Computed values

* tyrrellite (CuCo2Se4): r2SCAN meta-GGA plasma energy 2.68 eV, rms Fermi velocity ⟨v_F²⟩^(1/2) 3.20 ×10⁵ m/s, resistivity–mean free path product (ρλ) 23.1 ×10⁻¹⁶ Ω m²
* CaVSi2O7 in C2: r²SCAN+U main component Vzz of the EFG tensor at Ca 5.15 ×10²¹ V/m², Ca quadrupolar asymmetry parameter ηQ 0.68, magnitude of CQ(Ca) 5.08 MHz, frequency of the uppermost Ca NQR line 1.04 MHz, main component Vzz of the EFG tensor at V 4.08 ×10²¹ V/m², V quadrupolar asymmetry parameter ηQ 0.12
* Rb2ScPuO6 in Fm-3m, no. 225: HSE06 hybrid DFT calculated electronic band gap 2.8 eV
* Ag2CuP4O12 in C2/c, no. 15: r²SCAN+U opposite-spin valence band edge below the VBM 0.00 eV, fully spin-polarised energy range at the bottom of the conduction band 1.67 eV
* potassium trivanadate in P21/m, no. 11: HSE06 hybrid DFT calculated smallest valence-to-conduction band separation at the same k-point 3.62 eV, calculated Eg^SOC 3.46 eV [measured: smallest direct gap 2.23 eV (powder, diffuse reflectance), band gap 1.91 eV (powder, diffuse reflectance)]
* Ta2NiAl3 in R-3m, no. 166: r2SCAN meta-GGA mean atomic volume 15 Å³ per atom
* FeIrPt6 in I4/mmm, no. 139: r2SCAN meta-GGA magnetic moment 0.0 μB per atom
* ordered Mg3In0.75Al0.25 in P4/mmm, no. 123: r2SCAN meta-GGA small-sphere absorption in water over the 400–700 nm range 7.1 μm²/μm³, small-sphere absorption in water over the 700–1350 nm range 1.6 μm²/μm³
* Mg16GaAl12 in Cm, no. 8: r2SCAN meta-GGA main component Vzz of the EFG tensor at Ga 2.75 ×10²¹ V/m², Ga quadrupolar asymmetry parameter ηQ 0.45, magnitude of CQ(Ga) 11.4 MHz, frequency of the uppermost Ga NQR line 5.86 MHz
* Ac2NiScO6 in C2/m, no. 12: r²SCAN+U mean Bader effective charge QB of Ni 1.47 e, mean Bader effective charge QB of Sc 2.03 e, mean Bader effective charge QB of Ac 2.27 e, mean Bader effective charge QB of O -1.34 e
* K3La3HfS8 in R-3m, no. 166: r²SCAN+rVV10 energy above the convex hull 32 meV/atom, cohesion energy 5.23 eV/atom, density ρ 3.68 g cm⁻³, E_form (SOC) -2.109 eV/atom
* Ti2TaNi2Al5 in P4/mbm, no. 127: r2SCAN meta-GGA mean atomic volume 15 Å³ per atom